DFT results

r2SCAN run on Sc₃Ni₂Al₃Ge (P-6, no. 174) finished: bulk modulus B = 113 GPa
r2SCAN run on YScCu2Ga (P42/mnm) finished: net magnetization = 0.0 μB per atom
HSE06 run on Mn₅P₂Te₂ (P-3m1, no. 164) finished: mass density = 5.26 g cm⁻³
r2SCAN+U run on α-ferric oxide (R-3c, no. 167) finished: cell volume per atom = 10 Å3/atom [expt.: volume 10.06 Å³/atom (diffraction)]
r2SCAN run on FeSbTe (P21/c) finished: bulk modulus B = 102 GPa
r2SCAN+rVV10 run on KSc₂InTe₄ (C2/m, no. 12) finished: cell volume per atom = 31 Å3/atom
r2SCAN+U run on MnOsO₄ (P2/c, no. 13) finished: cell volume per atom = 11 Å3/atom
r2SCAN+U run on Pr4CoIr3O14 (R-3m) finished: G-modulus = 73 GPa, Young's modulus of elasticity = 192 GPa